Relaxed structures from a DFT study of Ni on Ge's site in GeSe2 (I-42d)

They can include metastable forms and reference structures, such as a clean host or a free molecule. Learned potentials proposed many of the starting structures, and made any amorphous part.

A periodic cell (Ge15NiSe32, charge -3, net moment 3 μB), relaxed in DD-RSH-CAM:
48
Lattice="-11.5864 0 0 0 -11.5864 0 -5.7932 -5.7932 9.6418" pbc="T T T"
Ge -11.587 -5.759 0.046
Ge -5.8 -11.619 0.059
Se -10.162 -10.132 1.085
Se -7.167 -7.236 1.143
Se -1.39 -7.243 1.232
Se -4.372 -4.324 1.166
Se -1.451 -1.468 1.158
Se -4.369 -10.152 1.255
Se -10.2 -4.353 1.302
Se -7.223 -1.444 1.306
Ge -11.495 -8.77 2.31
Ge -5.781 -8.669 2.416
Ge -11.645 -2.781 2.389
Ge -5.833 -2.956 2.473
Se -10.102 -13.082 3.609
Se -13.028 -10.108 3.554
Se -7.225 -10.069 3.629
Se -10.161 -7.294 3.598
Se -4.334 -7.268 3.638
Se -13.014 -4.298 3.632
Se -4.365 -13.116 3.657
Se -7.248 -4.323 3.695
Ge -14.411 -8.683 4.815
Ge -8.701 -8.657 4.827
Ge -14.482 -2.941 4.848
Ge -8.758 -14.508 5.047
Se -10.39 -4.656 5.829
Se -7.13 -12.736 5.885
Se -4.297 -10.172 5.95
Se -12.962 -7.163 5.889
Se -13.077 -13.048 6.055
Se -10.09 -10.111 6.061
Se -7.351 -7.231 6.102
Se -4.264 -4.377 6.113
Ge -14.499 -11.579 7.233
Ge -8.576 -11.526 7.209
Ge -8.851 -5.724 7.213
Ge -14.433 -5.904 7.268
Se -7.467 -15.849 8.305
Se -10.055 -12.989 8.383
Se -13.022 -10.158 8.419
Se -15.768 -7.319 8.444
Se -13.019 -16.008 8.475
Se -15.915 -12.979 8.486
Se -10.14 -7.237 8.536
Se -7.265 -10.099 8.554
Ni -5.857 -5.781 9.398
Ge -11.531 -11.585 9.582

A periodic cell (Ge15NiSe32, charge -4, net moment 2 μB), relaxed in DD-RSH-CAM:
48
Lattice="-11.5864 0 0 0 -11.5864 0 -5.7932 -5.7932 9.6418" pbc="T T T"
Ge -11.585 -5.788 0.078
Ni -11.594 -11.605 0.218
Se -7.173 -7.167 0.967
Se -4.409 -4.407 0.987
Se -4.422 -10.137 1.215
Se -10.09 -9.944 1.179
Se -1.542 -1.635 1.197
Se -7.159 -1.455 1.212
Se -1.366 -7.167 1.406
Se -10.228 -4.372 1.379
Ge -5.899 -8.582 2.257
Ge -5.686 -2.996 2.278
Ge -11.467 -8.667 2.465
Ge -11.738 -2.918 2.468
Se -4.348 -7.243 3.464
Se -7.228 -4.339 3.485
Se -10.158 -13.101 3.569
Se -4.352 -13.123 3.614
Se -13.023 -10.074 3.592
Se -7.226 -10.046 3.593
Se -10.167 -7.291 3.88
Se -13.025 -4.3 3.896
Ge -2.973 -8.685 4.735
Ge -8.625 -2.899 4.731
Ge -8.673 -8.754 4.943
Ge -14.503 -14.42 4.968
Se -7.149 -12.962 5.736
Se -4.442 -10.197 5.774
Se -13.17 -7.207 5.921
Se -10.012 -4.383 5.918
Se -7.24 -7.322 6.144
Se -13.127 -12.9 6.185
Se -10.033 -10.268 6.172
Se -4.349 -4.267 6.176
Ge -8.529 -11.802 7.277
Ge -14.637 -11.377 7.292
Ge -14.577 -5.871 7.297
Ge -8.586 -5.71 7.275
Se -13.019 -16.002 8.366
Se -16.027 -12.965 8.39
Se -7.151 -10.212 8.386
Se -10.129 -7.172 8.36
Se -7.192 -15.963 8.461
Se -15.927 -7.225 8.508
Se -9.536 -13.314 8.623
Se -13.612 -9.881 8.653
Ge -11.579 -11.574 8.986
Ge -11.578 -5.798 9.6

A periodic cell (Ge15NiSe32, net moment 4 μB), relaxed in DD-RSH-CAM with forces of up to 0.12 eV/Å left:
48
Lattice="-11.5864 0 0 0 -11.5864 0 -5.7932 -5.7932 9.6418" pbc="T T T"
Ge -0.012 -5.808 0.016
Se -1.465 -1.581 1.099
Se -4.35 -10.173 1.212
Se -10.102 -10.061 1.228
Se -7.205 -7.271 1.17
Se -1.414 -7.26 1.222
Se -10.209 -4.333 1.223
Se -4.389 -4.34 1.203
Se -7.216 -1.432 1.206
Ge -11.502 -8.695 2.4
Ge -5.749 -8.652 2.404
Ge -5.794 -2.875 2.409
Ge -11.663 -2.939 2.453
Se -10.186 -13.035 3.544
Se -4.306 -13.079 3.62
Se -12.995 -10.129 3.566
Se -4.287 -7.256 3.6
Se -7.254 -4.275 3.621
Se -7.17 -10.04 3.675
Se -10.164 -7.205 3.675
Se -13.062 -4.368 3.7
Ge -8.74 -14.436 4.787
Ge -14.448 -8.728 4.788
Ge -8.67 -8.606 4.82
Ge -2.942 -2.947 4.893
Se -7.295 -13.021 6.01
Se -4.303 -10.183 5.965
Se -10.093 -10.095 5.991
Se -13.028 -7.267 5.955
Se -10.175 -4.312 5.953
Se -13.085 -13.076 6.061
Se -7.266 -7.172 6.083
Se -4.352 -4.429 6.082
Ge -14.495 -11.589 7.236
Ge -8.693 -11.533 7.218
Ge -8.746 -5.705 7.204
Ge -14.492 -5.924 7.253
Se -13.03 -16.01 8.376
Se -10.121 -12.962 8.428
Se -13.06 -10.152 8.44
Se -7.188 -10.138 8.41
Se -15.849 -7.359 8.421
Se -10.105 -7.187 8.436
Se -7.379 -15.878 8.536
Se -15.925 -13.011 8.46
Ge -11.605 -11.571 9.633
Ni -17.294 -5.806 9.608
Ge -11.594 -5.79 9.626

A periodic cell (Ge15NiSe32, charge +2, net moment 2 μB), relaxed in DD-RSH-CAM:
48
Lattice="-11.5864 0 0 0 -11.5864 0 -5.7932 -5.7932 9.6418" pbc="T T T"
Ge -11.563 -5.82 0.106
Ge -5.774 -5.769 0.063
Se -1.577 -1.82 0.853
Se -4.289 -10.205 1.18
Se -1.337 -7.411 1.207
Se -7.164 -7.299 1.205
Se -7.219 -1.382 1.224
Se -10.202 -10.6 1.339
Se -10.191 -4.369 1.344
Se -4.373 -4.315 1.277
Ge -11.475 -8.854 2.41
Ge -5.67 -8.662 2.403
Ge -11.746 -2.938 2.399
Ge -5.805 -2.83 2.429
Se -10.389 -12.921 3.545
Se -10.021 -7.363 3.506
Se -4.209 -7.222 3.549
Se -12.994 -10.202 3.645
Se -7.335 -4.181 3.603
Se -4.342 -13.011 3.659
Se -7.004 -10.09 3.738
Se -13.097 -4.327 3.733
Ge -8.805 -14.32 4.752
Ge -8.557 -8.67 4.82
Ge -14.346 -8.62 4.771
Ge -2.987 -14.482 4.903
Se -10.269 -4.25 5.837
Se -12.864 -7.168 5.863
Se -7.317 -13.004 6.041
Se -10.038 -10.07 6.021
Se -7.28 -7.061 6.025
Se -13.14 -12.996 6.071
Se -4.353 -4.463 6.072
Se -4.237 -9.839 6.226
Ge -14.387 -5.907 7.143
Ge -8.86 -5.655 7.096
Ge -14.469 -11.512 7.33
Ge -8.684 -11.509 7.29
Se -10.243 -7.142 8.298
Se -15.96 -12.965 8.428
Se -15.631 -7.479 8.4
Se -13.193 -15.964 8.499
Se -10.084 -12.946 8.501
Se -13.005 -10.121 8.527
Se -7.139 -10.115 8.499
Se -7.565 -15.89 8.565
Ni -5.865 -6.001 9.272
Ge -11.619 -17.334 9.611

A periodic cell (Ge15NiSe32, charge -4, net moment 4 μB), relaxed in DD-RSH-CAM:
48
Lattice="-11.5864 0 0 0 -11.5864 0 -5.7932 -5.7932 9.6418" pbc="T T T"
Ge -0.037 -5.801 0.002
Se -7.21 -7.225 1.142
Se -4.361 -4.357 1.115
Se -4.398 -10.164 1.228
Se -10.117 -10.113 1.228
Se -10.26 -4.341 1.239
Se -1.501 -1.479 1.164
Se -7.131 -1.448 1.166
Se -1.344 -7.236 1.324
Ge -5.709 -2.929 2.346
Ge -11.411 -8.695 2.449
Ge -5.902 -8.703 2.381
Ge -11.73 -2.85 2.36
Se -10.119 -13.071 3.453
Se -4.341 -7.294 3.494
Se -7.236 -4.315 3.494
Se -13.019 -10.08 3.559
Se -4.372 -13.093 3.694
Se -7.23 -10.06 3.731
Se -10.12 -7.291 3.809
Se -13.005 -4.282 3.766
Ge -2.908 -8.69 4.745
Ge -8.692 -2.888 4.699
Ge -14.489 -14.469 4.934
Ge -8.69 -8.713 5.159
Se -7.27 -13.021 5.87
Se -4.377 -10.15 5.875
Se -13.078 -7.201 5.884
Se -10.087 -4.334 5.894
Se -7.126 -6.957 6.014
Se -13.085 -12.933 6.098
Se -4.32 -4.365 6.117
Se -10.32 -10.486 6.181
Ge -8.574 -5.596 7.233
Ge -8.75 -11.804 7.27
Ge -14.556 -11.452 7.254
Ge -14.49 -5.896 7.27
Se -12.968 -15.996 8.341
Se -10.077 -7.147 8.284
Se -15.982 -12.977 8.375
Se -7.281 -10.258 8.353
Se -7.398 -15.777 8.591
Se -13.379 -9.992 8.587
Se -15.737 -7.28 8.572
Se -9.8 -13.296 8.7
Ge -11.566 -11.625 9.362
Ni -5.807 -5.761 9.543
Ge -11.52 -5.804 9.565

A periodic cell (Ge15NiSe32, charge -3, net moment 1 μB), relaxed in DD-RSH-CAM:
48
Lattice="-11.5864 0 0 0 -11.5864 0 -5.7932 -5.7932 9.6418" pbc="T T T"
Ge -5.794 -5.782 0.003
Ge -0.018 -5.787 0.03
Se -10.101 -9.985 1.057
Se -4.365 -10.151 1.212
Se -7.22 -7.264 1.168
Se -4.362 -4.327 1.193
Se -1.548 -1.506 1.18
Se -7.193 -1.444 1.211
Se -1.403 -7.199 1.279
Se -10.249 -4.33 1.261
Ge -11.457 -8.725 2.321
Ge -5.801 -8.709 2.398
Ge -5.779 -2.882 2.425
Ge -11.776 -2.843 2.359
Se -10.155 -13.08 3.507
Se -13.026 -10.104 3.5
Se -7.258 -10.088 3.633
Se -4.346 -7.295 3.594
Se -7.242 -4.296 3.607
Se -4.362 -13.108 3.712
Se -10.191 -7.243 3.707
Se -12.985 -4.338 3.772
Ge -14.411 -8.7 4.761
Ge -8.688 -8.63 4.837
Ge -8.759 -2.885 4.778
Ge -14.5 -2.967 4.911
Se -13.026 -7.191 5.879
Se -10.148 -4.395 5.907
Se -7.303 -13.026 5.967
Se -10.104 -10.138 6.014
Se -4.292 -10.131 5.953
Se -13.088 -13.027 6.068
Se -7.289 -7.24 6.096
Se -4.311 -4.367 6.17
Ge -14.514 -11.556 7.233
Ge -8.677 -11.579 7.209
Ge -14.505 -5.957 7.302
Ge -8.639 -5.635 7.273
Se -13 -16.018 8.373
Se -7.227 -10.163 8.407
Se -10.133 -7.167 8.361
Se -7.279 -15.9 8.461
Se -15.925 -12.987 8.457
Se -10.106 -12.987 8.463
Se -13.06 -10.149 8.47
Se -15.739 -7.351 8.555
Ni -17.343 -5.884 9.63
Ge -11.564 -5.802 9.61

A periodic cell (Ge15NiSe32, charge -3, net moment 3 μB), relaxed in DD-RSH-CAM with forces of up to 0.12 eV/Å left:
48
Lattice="-11.5864 0 0 0 -11.5864 0 -5.7932 -5.7932 9.6418" pbc="T T T"
Ge -11.59 -5.768 0.031
Ge -5.811 -11.609 0.074
Se -10.167 -10.135 1.1
Se -7.159 -7.231 1.139
Se -4.345 -4.319 1.144
Se -1.397 -7.243 1.223
Se -1.462 -1.478 1.159
Se -4.382 -10.147 1.277
Se -10.197 -4.359 1.279
Se -7.23 -1.447 1.318
Ge -11.496 -8.757 2.314
Ge -5.774 -8.645 2.436
Ge -5.817 -2.962 2.449
Ge -11.656 -2.805 2.376
Se -10.105 -13.103 3.587
Se -4.356 -13.13 3.648
Se -13.023 -10.097 3.564
Se -7.225 -10.047 3.64
Se -10.164 -7.272 3.595
Se -13.015 -4.315 3.635
Se -4.323 -7.244 3.653
Se -7.216 -4.351 3.671
Ge -14.409 -8.676 4.825
Ge -8.705 -8.632 4.828
Ge -14.48 -2.955 4.852
Ge -8.743 -14.528 5.003
Se -7.138 -12.767 5.855
Se -4.297 -10.175 5.949
Se -12.965 -7.155 5.908
Se -10.394 -4.634 5.875
Se -13.068 -13.06 6.044
Se -10.09 -10.103 6.046
Se -7.362 -7.207 6.112
Se -4.27 -4.381 6.121
Ge -14.494 -11.589 7.221
Ge -8.586 -11.542 7.178
Ge -8.853 -5.708 7.246
Ge -14.439 -5.902 7.288
Se -7.46 -15.838 8.335
Se -10.06 -12.993 8.37
Se -13.022 -10.163 8.409
Se -13.036 -16 8.497
Se -15.914 -12.988 8.478
Se -7.261 -10.119 8.514
Se -15.78 -7.319 8.459
Se -10.139 -7.221 8.559
Ni -5.86 -5.784 9.419
Ge -11.524 -11.582 9.574

A periodic cell (Ge15NiSe32, charge -1, net moment 1 μB), relaxed in DD-RSH-CAM:
48
Lattice="-11.5864 0 0 0 -11.5864 0 -5.7932 -5.7932 9.6418" pbc="T T T"
Ge -5.773 -11.575 0.03
Ge -5.796 -5.792 0.032
Ge -0.017 -5.802 0.008
Se -7.201 -7.252 1.241
Se -1.403 -7.284 1.206
Se -10.216 -4.315 1.194
Se -4.375 -4.347 1.24
Se -7.195 -1.453 1.223
Se -1.336 -1.199 1.247
Se -10.296 -10.382 1.28
Se -4.36 -10.139 1.263
Ge -11.65 -2.812 2.344
Ge -11.556 -8.761 2.383
Ge -5.793 -2.889 2.449
Ge -5.785 -8.698 2.461
Se -10.122 -13.043 3.543
Se -13.049 -10.121 3.61
Se -10.12 -7.3 3.564
Se -13.05 -4.267 3.571
Se -7.246 -4.308 3.643
Se -4.362 -13.072 3.684
Se -7.229 -10.109 3.679
Se -4.34 -7.276 3.66
Ge -14.437 -8.684 4.847
Ge -8.692 -8.671 4.845
Ge -8.754 -2.896 4.799
Ge -14.489 -14.505 4.861
Se -12.95 -7.205 5.902
Se -10.218 -4.381 5.88
Se -7.339 -13.003 5.986
Se -4.273 -10.178 6.012
Se -10.145 -10.099 6.05
Se -7.32 -7.185 6.047
Se -13.043 -13.077 6.069
Se -4.252 -4.41 6.083
Ge -8.728 -11.566 7.231
Ge -8.744 -5.665 7.211
Ge -14.471 -11.619 7.252
Ge -14.392 -5.9 7.25
Se -12.989 -15.971 8.434
Se -7.418 -15.812 8.387
Se -15.952 -13.025 8.446
Se -7.243 -10.172 8.432
Se -10.127 -12.998 8.477
Se -13.053 -10.179 8.472
Se -15.685 -7.336 8.46
Se -10.098 -7.165 8.463
Ni -5.8 -5.801 9.187

A periodic cell (Ge15NiSe32, charge +1, net moment 1 μB), relaxed in DD-RSH-CAM:
48
Lattice="-11.5864 0 0 0 -11.5864 0 -5.7932 -5.7932 9.6418" pbc="T T T"
Ge -5.782 -11.584 0.046
Ge -11.61 -5.786 0.076
Ge -5.783 -5.783 0.107
Se -1.244 -1.105 1.145
Se -10.388 -10.542 1.181
Se -1.414 -7.326 1.199
Se -7.232 -1.418 1.245
Se -4.321 -10.187 1.261
Se -7.186 -7.299 1.264
Se -10.221 -4.303 1.258
Se -4.375 -4.308 1.297
Ge -11.592 -8.868 2.316
Ge -11.619 -2.721 2.342
Ge -5.715 -8.703 2.463
Ge -5.838 -2.87 2.474
Se -10.086 -7.464 3.477
Se -10.076 -13.007 3.591
Se -13.091 -10.168 3.62
Se -4.301 -7.214 3.627
Se -7.256 -4.35 3.634
Se -13.092 -4.117 3.556
Se -4.466 -12.99 3.728
Se -7.084 -10.161 3.726
Ge -8.652 -8.787 4.808
Ge -14.338 -8.564 4.786
Ge -8.816 -2.998 4.778
Ge -2.955 -14.378 4.871
Se -12.808 -7.092 5.786
Se -10.361 -4.458 5.777
Se -10.052 -10.276 5.999
Se -7.368 -7.178 5.995
Se -13.126 -12.906 6.062
Se -4.24 -4.414 6.053
Se -7.352 -13.399 6.271
Se -4.221 -9.758 6.282
Ge -14.273 -5.845 7.124
Ge -8.905 -5.745 7.086
Ge -8.687 -11.678 7.315
Ge -14.476 -11.473 7.36
Se -15.582 -7.4 8.324
Se -7.624 -15.814 8.369
Se -7.242 -10.198 8.443
Se -13.048 -15.967 8.501
Se -10.165 -13.027 8.543
Se -15.938 -12.943 8.467
Se -10.1 -7.202 8.497
Se -12.991 -10.113 8.567
Ni -5.792 -5.805 8.941

A periodic cell (Ge15NiSe32, charge +1, net moment 1 μB), relaxed in HSE06:
48
Lattice="-11.5864 0 0 0 -11.5864 0 -5.7932 -5.7932 9.6418" pbc="T T T"
Ge -5.781 -11.588 0.04
Ge -11.604 -5.79 0.07
Ge -5.781 -5.786 0.114
Se -10.432 -10.582 1.116
Se -1.179 -1.063 1.065
Se -1.424 -7.317 1.199
Se -7.233 -1.417 1.245
Se -4.324 -10.185 1.258
Se -7.195 -7.295 1.269
Se -10.209 -4.31 1.257
Se -4.372 -4.313 1.307
Ge -11.622 -8.891 2.299
Ge -11.59 -2.696 2.317
Ge -5.729 -8.707 2.468
Ge -5.83 -2.861 2.478
Se -10.104 -7.49 3.454
Se -13.078 -4.097 3.519
Se -10.057 -12.996 3.593
Se -13.109 -10.192 3.618
Se -4.307 -7.223 3.634
Se -7.246 -4.348 3.636
Se -4.448 -12.979 3.723
Se -7.098 -10.175 3.724
Ge -8.662 -8.79 4.809
Ge -14.342 -8.572 4.795
Ge -8.801 -2.993 4.788
Ge -2.945 -14.38 4.864
Se -12.821 -7.093 5.806
Se -10.341 -4.461 5.793
Se -10.066 -10.267 6.011
Se -7.362 -7.19 5.996
Se -4.248 -4.412 6.044
Se -13.122 -12.91 6.068
Se -7.351 -13.382 6.276
Se -4.222 -9.753 6.297
Ge -14.295 -5.844 7.143
Ge -8.885 -5.756 7.108
Ge -8.692 -11.673 7.319
Ge -14.475 -11.472 7.364
Se -15.669 -7.349 8.347
Se -7.597 -15.853 8.434
Se -7.236 -10.196 8.444
Se -13.045 -15.963 8.5
Se -15.931 -12.955 8.468
Se -10.162 -13.033 8.548
Se -10.101 -7.217 8.501
Se -12.986 -10.114 8.573
Ni -5.774 -5.764 8.933

A periodic cell (Ge15NiSe32, net moment 2 μB), relaxed in HSE06:
48
Lattice="-11.5864 0 0 0 -11.5864 0 -5.7932 -5.7932 9.6418" pbc="T T T"
Ge -5.801 -11.574 0.001
Ni -0.042 -11.594 0.023
Se -10.211 -10.158 1.098
Se -1.414 -1.496 1.102
Se -4.358 -10.149 1.212
Se -7.203 -7.244 1.179
Se -1.44 -7.249 1.186
Se -10.177 -4.364 1.209
Se -4.365 -4.338 1.184
Se -7.216 -1.428 1.224
Ge -11.587 -8.715 2.36
Ge -5.779 -8.677 2.4
Ge -11.62 -2.912 2.39
Ge -5.773 -2.878 2.397
Se -10.141 -13.059 3.56
Se -4.236 -13.073 3.552
Se -13.023 -10.119 3.615
Se -7.241 -10.075 3.619
Se -10.18 -7.27 3.604
Se -4.325 -7.263 3.607
Se -7.204 -4.296 3.624
Se -13.003 -4.364 3.656
Ge -8.699 -14.466 4.797
Ge -14.477 -8.694 4.822
Ge -8.688 -8.644 4.82
Ge -14.471 -2.949 4.839
Se -13.061 -13.059 6.037
Se -7.271 -13.027 6.01
Se -10.104 -10.122 6.006
Se -4.328 -10.144 6.019
Se -7.274 -7.203 6.043
Se -10.114 -4.346 5.993
Se -13.096 -7.25 6.079
Se -4.346 -4.356 6.057
Ge -14.489 -11.601 7.226
Ge -8.672 -11.552 7.216
Ge -14.536 -5.809 7.306
Ge -8.686 -5.741 7.263
Se -13.04 -15.951 8.432
Se -15.937 -13.029 8.427
Se -10.11 -12.989 8.417
Se -13.041 -10.168 8.421
Se -7.198 -10.145 8.416
Se -10.151 -7.19 8.421
Se -7.244 -15.976 8.54
Se -15.931 -7.187 8.616
Ge -11.578 -11.579 9.62
Ge -5.794 -11.602 9.634

A periodic cell (Ge15NiSe32, charge -1, net moment 1 μB), relaxed in HSE06:
48
Lattice="-11.5864 0 0 0 -11.5864 0 -5.7932 -5.7932 9.6418" pbc="T T T"
Ge -5.775 -11.578 0.029
Ge -5.794 -5.796 0.028
Ge -0.009 -5.797 0.005
Se -10.363 -10.444 1.238
Se -7.209 -7.253 1.234
Se -1.41 -7.275 1.198
Se -4.376 -4.351 1.24
Se -10.198 -4.317 1.195
Se -7.201 -1.451 1.228
Se -1.27 -1.153 1.192
Se -4.364 -10.139 1.265
Ge -11.617 -2.783 2.328
Ge -11.584 -8.789 2.361
Ge -5.789 -2.886 2.45
Ge -5.796 -8.702 2.461
Se -10.135 -7.326 3.536
Se -13.028 -4.245 3.543
Se -10.091 -13.043 3.562
Se -13.074 -10.127 3.616
Se -4.335 -13.06 3.658
Se -7.25 -10.122 3.664
Se -4.358 -7.27 3.663
Se -7.223 -4.32 3.652
Ge -14.447 -8.672 4.849
Ge -8.702 -8.675 4.837
Ge -14.475 -2.912 4.847
Ge -8.739 -2.914 4.813
Se -12.966 -7.194 5.918
Se -10.204 -4.397 5.895
Se -7.329 -13.028 6.017
Se -4.285 -10.151 6.034
Se -10.15 -10.11 6.044
Se -7.32 -7.205 6.05
Se -13.041 -13.061 6.065
Se -4.254 -4.386 6.073
Ge -8.723 -11.566 7.234
Ge -8.729 -5.684 7.234
Ge -14.476 -11.608 7.252
Ge -14.41 -5.878 7.26
Se -12.996 -15.962 8.445
Se -7.406 -15.847 8.448
Se -15.948 -13.027 8.443
Se -7.239 -10.164 8.431
Se -10.124 -13.005 8.473
Se -13.047 -10.176 8.471
Se -15.721 -7.292 8.492
Se -10.104 -7.181 8.468
Ni -5.794 -5.786 9.199

A periodic cell (Ge15NiSe32, charge +2), relaxed in DD-RSH-CAM:
48
Lattice="-11.5864 0 0 0 -11.5864 0 -5.7932 -5.7932 9.6418" pbc="T T T"
Ge -5.801 -5.802 0.047
Ge -11.586 -5.804 0.112
Se -1.462 -1.538 1.03
Se -10.137 -10.054 1.097
Se -4.348 -10.199 1.212
Se -7.198 -7.29 1.233
Se -4.395 -4.3 1.204
Se -7.244 -1.334 1.187
Se -1.417 -7.287 1.28
Se -10.176 -4.325 1.283
Ge -5.76 -8.72 2.427
Ge -11.667 -2.889 2.422
Ge -5.834 -2.851 2.378
Ge -11.538 -8.697 2.478
Se -10.242 -12.957 3.562
Se -4.366 -13.033 3.614
Se -12.954 -10.221 3.608
Se -4.279 -7.322 3.611
Se -13.092 -4.313 3.645
Se -7.298 -4.242 3.579
Se -7.2 -10.136 3.666
Se -10.092 -7.274 3.671
Ge -8.781 -14.414 4.756
Ge -14.418 -8.762 4.795
Ge -2.985 -2.918 4.844
Ge -8.613 -8.677 4.867
Se -10.248 -4.328 5.827
Se -12.932 -7.288 5.881
Se -7.252 -7.12 6.044
Se -4.337 -4.48 6.036
Se -13.133 -13.068 6.054
Se -10.044 -10.145 6.052
Se -4.3 -10.063 6.136
Se -7.304 -13.178 6.154
Ge -14.351 -5.876 7.125
Ge -8.797 -5.669 7.102
Ge -14.506 -11.613 7.3
Ge -8.675 -11.586 7.31
Se -13.035 -15.932 8.349
Se -10.115 -7.165 8.371
Se -7.528 -15.793 8.481
Se -15.993 -13.037 8.493
Se -10.11 -13.004 8.515
Se -13.052 -10.193 8.485
Se -7.165 -10.157 8.473
Se -15.548 -7.318 8.592
Ni -5.786 -5.776 9.331
Ge -11.581 -5.753 9.561

A periodic cell (Ge15NiSe32, charge +1, net moment 1 μB), relaxed in DD-RSH-CAM with forces of up to 0.16 eV/Å left:
48
Lattice="-11.5864 0 0 0 -11.5864 0 -5.7932 -5.7932 9.6418" pbc="T T T"
Ge -5.8 -5.78 0.009
Ge -11.591 -5.823 0.072
Se -1.497 -1.722 1.014
Se -10.165 -10.192 1.132
Se -4.32 -10.195 1.2
Se -7.192 -7.29 1.172
Se -4.398 -4.314 1.211
Se -7.218 -1.35 1.249
Se -1.405 -7.274 1.27
Se -10.182 -4.36 1.267
Ge -11.504 -8.785 2.362
Ge -5.732 -8.667 2.4
Ge -5.816 -2.863 2.417
Ge -11.657 -2.957 2.459
Se -10.202 -13.012 3.524
Se -4.325 -13.057 3.629
Se -13.006 -10.18 3.583
Se -10.123 -7.294 3.596
Se -4.28 -7.244 3.582
Se -7.265 -4.263 3.628
Se -7.13 -10.077 3.68
Se -13.072 -4.352 3.726
Ge -8.762 -14.417 4.782
Ge -14.408 -8.69 4.757
Ge -8.629 -8.635 4.814
Ge -2.959 -14.512 4.89
Se -12.94 -7.239 5.884
Se -10.221 -4.31 5.892
Se -10.061 -10.094 6.006
Se -13.133 -13.016 6.058
Se -7.304 -13.049 6.052
Se -7.271 -7.115 6.057
Se -4.343 -4.461 6.077
Se -4.293 -9.94 6.16
Ge -14.376 -5.883 7.164
Ge -8.814 -5.697 7.161
Ge -14.519 -11.546 7.284
Ge -8.683 -11.532 7.254
Se -13.055 -15.956 8.404
Se -10.176 -7.201 8.37
Se -15.948 -13 8.457
Se -10.113 -12.963 8.451
Se -13.039 -10.145 8.466
Se -7.165 -10.134 8.458
Se -15.598 -7.374 8.538
Se -7.583 -15.88 8.626
Ni -5.816 -5.875 9.439
Ge -11.587 -5.773 9.595

A periodic cell (Ge15NiSe32, net moment 2 μB), relaxed in DD-RSH-CAM:
48
Lattice="-11.5864 0 0 0 -11.5864 0 -5.7932 -5.7932 9.6418" pbc="T T T"
Ge -11.589 -5.819 0.012
Se -1.482 -1.654 1.116
Se -4.366 -10.163 1.227
Se -10.162 -10.056 1.154
Se -7.205 -7.255 1.166
Se -1.423 -7.279 1.203
Se -10.193 -4.354 1.218
Se -4.372 -4.346 1.18
Se -7.194 -1.429 1.213
Ge -11.519 -8.685 2.417
Ge -5.781 -8.664 2.407
Ge -5.759 -2.871 2.394
Ge -11.651 -2.968 2.458
Se -10.181 -13.045 3.533
Se -4.211 -13.094 3.565
Se -13.004 -10.119 3.579
Se -7.242 -10.046 3.645
Se -4.32 -7.269 3.612
Se -7.205 -4.265 3.627
Se -10.18 -7.196 3.683
Se -13.014 -4.409 3.735
Ge -8.713 -14.429 4.775
Ge -14.468 -8.722 4.805
Ge -8.683 -8.594 4.842
Ge -14.483 -2.972 4.894
Se -10.15 -4.314 5.927
Se -7.283 -12.988 5.978
Se -4.319 -10.186 5.975
Se -10.101 -10.084 6.013
Se -13.057 -7.272 5.994
Se -13.063 -13.074 6.061
Se -7.262 -7.167 6.086
Se -4.341 -4.412 6.086
Ge -14.494 -11.6 7.226
Ge -8.684 -11.531 7.211
Ge -8.718 -5.672 7.223
Ge -14.508 -5.906 7.29
Se -13.026 -15.987 8.378
Se -15.934 -13.024 8.439
Se -10.105 -12.971 8.417
Se -13.058 -10.165 8.432
Se -7.177 -10.146 8.413
Se -10.129 -7.164 8.396
Se -15.837 -7.334 8.518
Se -7.411 -15.832 8.562
Ge -11.591 -17.365 9.619
Ge -11.592 -11.578 9.619
Ni -5.814 -5.806 9.596

A periodic cell (Ge15NiSe32, charge -1, net moment 3 μB), relaxed in DD-RSH-CAM with forces of up to 0.16 eV/Å left:
48
Lattice="-11.5864 0 0 0 -11.5864 0 -5.7932 -5.7932 9.6418" pbc="T T T"
Ge -0.01 -5.802 0.016
Se -1.419 -1.57 1.097
Se -10.106 -10.069 1.249
Se -4.402 -10.136 1.21
Se -7.22 -7.26 1.175
Se -10.187 -4.322 1.197
Se -4.394 -4.346 1.192
Se -7.205 -1.439 1.213
Se -1.408 -7.217 1.25
Ge -11.515 -8.699 2.388
Ge -5.805 -8.681 2.423
Ge -11.635 -2.925 2.44
Ge -5.788 -2.881 2.413
Se -10.151 -13.038 3.542
Se -4.265 -13.09 3.596
Se -13.02 -10.125 3.557
Se -4.327 -7.275 3.602
Se -7.23 -4.287 3.632
Se -7.233 -10.06 3.684
Se -10.198 -7.223 3.7
Se -13.01 -4.365 3.704
Ge -8.732 -14.455 4.8
Ge -2.882 -8.726 4.783
Ge -8.695 -8.613 4.851
Ge -14.489 -2.961 4.879
Se -10.131 -4.354 5.947
Se -13.073 -13.055 6.048
Se -7.304 -12.985 5.976
Se -4.32 -10.187 5.963
Se -10.115 -10.11 6.022
Se -13.044 -7.271 5.951
Se -7.286 -7.209 6.097
Se -4.33 -4.39 6.085
Ge -14.499 -11.59 7.225
Ge -8.701 -11.55 7.226
Ge -14.506 -5.915 7.251
Ge -8.667 -5.665 7.278
Se -13.052 -16.007 8.389
Se -15.932 -13.007 8.448
Se -13.055 -10.167 8.441
Se -7.194 -10.144 8.404
Se -15.831 -7.358 8.445
Se -10.137 -7.176 8.396
Se -7.349 -15.843 8.481
Se -10.1 -13.005 8.45
Ge -11.594 -11.596 9.623
Ni -17.331 -5.757 9.566
Ge -11.591 -5.792 9.616
